Simulation summary

DFT-PBEsol predicts that ordered AlAs0.25P0.75 (#215) has a unit-cell parameter a of 5.519 angstrom, a density of 2.724 g/cm³ and a mean NN distance of 2.383 angstrom.

PET-OMAD-S (machine-learned potential) gives Nb3Mo3PtAl (R3) a bulk modulus B of 203 GPa.

DFT-PBEsol predicts that HfZr2MoN4 (C2/m) has an electronic DOS in a window of about ±0.2 eV centered on the Fermi energy of 0.207 states/eV per atom.

DFT-PBEsol predicts that L10 NiCu (#123) (-2.4% biaxial (001) strain at constant perpendicular cell length) has an average band velocity magnitude at EF of 3.190 10⁵ m/s, an elastic strain energy of 17.91 meV per atom and a half-trace of the in-plane stress tensor (compression negative) of -11.62 GPa.

DFT-r2SCAN predicts that Co2ZrO5 (Cmcm) has a net magnetic moment μ of 0.00 Bohr magnetons per atom.

DFT-PBE gives Fe2O3 (#167) (ε_[1-100] = +1%, uniaxial) a unit-cell parameter a of 4.798 angstrom, a lattice parameter c of 13.29 angstrom, a density of 6.058 g/cm³, a mean NN distance of 1.892 angstrom, a shortest Fe–X distance (X in the first shell) of 1.890 angstrom and a first-shell Fe bond distance (max.) of 1.966 angstrom. In experiments on unstrained Fe2O3 (R-3c), the density is 5.3 g/cm³ (native mineral). In experiments on unstrained Fe2O3 (hematite, R-3c), a = 5.04, c = 13.76 Å.

DFT-PBE gives PbRe2O6 (#166) (ε_[0001] = -1.2%, uniaxial) a unit-cell parameter a of 10.61 angstrom, a lattice parameter c of 11.17 angstrom, a density of 9.270 g/cm³, a mean NN distance of 1.999 angstrom, a shortest Re–X distance (X in the first shell) of 1.894 angstrom and a first-shell Re bond distance (max.) of 2.073 angstrom. In the lab, unstrained PbRe2O6 (rhombohedral phase I, R-3m) shows a = 10.37, c = 11.118 Å (300 K, hexagonal setting, powder XRD).

DFT (LDA) predicts that KCdWNbO6 (#216) has an electronic DOS in a window of about ±0.2 eV centered on the Fermi energy of 0.267 states/eV per atom.

r²SCAN+rVV10 predicts that PdAs6H12O4 (#12) has a density of 3.280 g/cm³, a mean NN distance of 1.442 angstrom, a lattice constant b of 7.682 angstrom, a lattice parameter c of 6.171 angstrom and a mean first-shell distance at the As site of 1.908 angstrom.

PBE+D3(BJ) predicts that Ca2CdSnCl8 (#99) (P = 1.5 GPa) has a volumetric change of -4.997 %.

DFT-PBE gives Li2TiO3 (Immm) (+2.25% shear strain between [001] and [100]) an elastic strain energy of 0.428 meV per atom and a σ_shear of 0.722 GPa.

PET-MAD-S 1.6+D3(BJ) (machine-learned potential) predicts that Sr2H2ClBr (#99) (ε_[100] = -1.6%, uniaxial) has a cell volume per atom of 20.3 A^3/atom.

PET-OMat-S (machine-learned potential) gives ordered W0.75Mo0.25O3 (#8) (P = 5 GPa) a cell volume per atom of 14.0 A^3/atom.

PBE0@PBE gives Nb2O5 (#10) a computed energy gap of 4.24 eV. In the lab, it shows a band gap of 3.1 eV (monoclinic, powder, diffuse reflectance spectroscopy).

DFT-PBEsol predicts that Pt8Bi2Te (#123) has a unit-cell parameter a of 3.969 angstrom, a lattice parameter c of 12.62 angstrom, a density of 17.59 g/cm³, a mean NN distance of 2.778 angstrom, a shortest Te–X distance (X in the first shell) of 2.737 angstrom and a first-shell Te bond distance (max.) of 2.737 angstrom.

DFT-PBEsol gives Cd5STe4 (R3m) a unit-cell parameter a of 4.499 angstrom, a lattice parameter c of 55.13 angstrom, a density of 5.693 g/cm³, a mean NN distance of 2.723 angstrom, a shortest Te–X distance (X in the first shell) of 2.785 angstrom and a first-shell Te bond distance (max.) of 2.814 angstrom.

PW91 gives K3SbTe4 (#161) (ε_[11-20] = -2.4%, uniaxial) a me* of 0.45 m₀.

MEAM (force field) gives alpha-Ti (#194) ((0001)-plane biaxial strain: +1%) a cell volume per atom of 17.8 A^3/atom. Measurements on unstrained Ti (P63/mmc) find a volume of 17.66 Å³/atom (diffraction).

DFT-r2SCAN predicts that GeSi3C3Sn (#8) ((100)-plane biaxial strain: +0.5%) has a first-shell Ge bond distance (max.) of 2.499 angstrom and a lattice strain perpendicular to the (100) planes of -0.135 %.

DFT-HSE06 gives Ti2SiO6 (#5) (ε_[001] = -3%, uniaxial) a computed energy gap of 5.46 eV.

DFT-PBEsol predicts that Ba2InSbSe5 (Cmc21) (+2.25% uniaxial strain along [001]) has an elastic strain energy of 1.500 meV per atom and a stress along the uniaxial loading direction (positive for tension) of 0.747 GPa.

DFT-PBEsol predicts that ordered Cd0.5Hg0.5Te (#156) (ε_[11-20] = -1%, uniaxial) has an elastic strain energy of 0.397 meV per atom and a stress along the uniaxial loading direction (positive for tension) of -0.365 GPa.

DFT-PBE predicts that In3Al3P3Sb2As (#1) has an enthalpy of formation of -0.28 eV per atom.

PBE+D3(BJ) gives WSeS (#187) a unit-cell parameter a of 3.215 angstrom, a lattice parameter c of 24.95 angstrom, a density of 8.771 g/cm³ and a mean NN distance of 2.462 angstrom.